Computed values

With MACE-MPA-0 (machine-learned potential), we obtain for PtNiCu [P3m1] a formation enthalpy of 0.0 eV per atom. With LDA, we obtain for Cd2SiGeO6 [R3] a conduction-band effective mass of 0.24 m0. Calculations on CrTi3MoN5 [I4mm] with AM05 (remark: not the ground state) yield a calculated electronic band gap of 0.0 eV. Calculations on Ga3AlAs4 [P-4m2] (+2% biaxial strain in the (001) plane) with PET-OMat-S (machine-learned potential) (remark: without LO-TO splitting) yield a highest optical phonon frequency at Γ of 354 cm⁻¹. With GGA-PBEsol, we obtain for CdZnTiSe4 [I-4] a lattice parameter a of 5.568 Å, a c lattice constant of 11.36 Å, a calculated density of 5.107 g/cm^3, a mean nearest-neighbor separation of 2.441 Å, a d_min(Se–first shell) of 2.398 Å and a longest Se–neighbour distance in the first coordination sphere of 2.632 Å. With GGA-PBEsol, we obtain for Hf3Nb3C2N4 [C2/m] (C2/m configuration, 33% heteroatomic pairs) a V/N of 11 Å³/atom. Calculations on BiSbTe3 [C2/m] with PBE+D3(BJ) yield a lattice parameter a of 20.23 Å, a b-axis lattice constant of 4.328 Å, a c lattice constant of 7.510 Å, a calculated density of 7.264 g/cm^3, a mean nearest-neighbor separation of 3.048 Å and a β (conventional cell) of 97.01 deg. Calculations on RuCo3 [P-6m2] with GGA-PBEsol yield a mean density of states in a window of roughly ±0.4 eV centred on E_F of 1.091 states/eV per atom and a maximum site-projected spin moment of 1.607 μB. Calculations on NiSi [Pm-3m] (keeping the NiGa lattice) with MACE-MPA-0 (machine-learned potential) yield a C11 of 98.95 GPa, a C12 of 85.66 GPa and a C44 of -3.26 GPa. With GFN1-xTB (tight binding), we obtain for CaF2-type CoSi2 (under 12 GPa pressure) a V/N of 13 Å³/atom. As measured, CoSi2 (Fm-3m) at ambient pressure has a volume of 12.87 Å³/atom (diffraction). Calculations on ZrTiN2 [P4/mmm] with GGA-PBEsol yield a V/N of 11 Å³/atom. With MACE-MPA-0 (machine-learned potential), we obtain for CsNdO2 [I41/amd] a formation enthalpy of -2.3 eV per atom. Calculations on MgZn3S2Se2 [Cm] with PET-OMAD-S (machine-learned potential) yield a formation enthalpy of -0.9 eV per atom. With GGA-PBEsol, we obtain for L11 CuPt a formation enthalpy of -0.1 eV per atom. With revTPSS, we obtain for tetragonal WO3 [P4/ncc] a V/N of 14 Å³/atom. Experimentally, it has a volume of 13.74 Å³/atom (diffraction). With HSE06@PBE, we obtain for SiGe5N8 [Pm] ((001) in-plane biaxial strain of +1.5%) a calculated minimum direct band gap of 3.858 eV.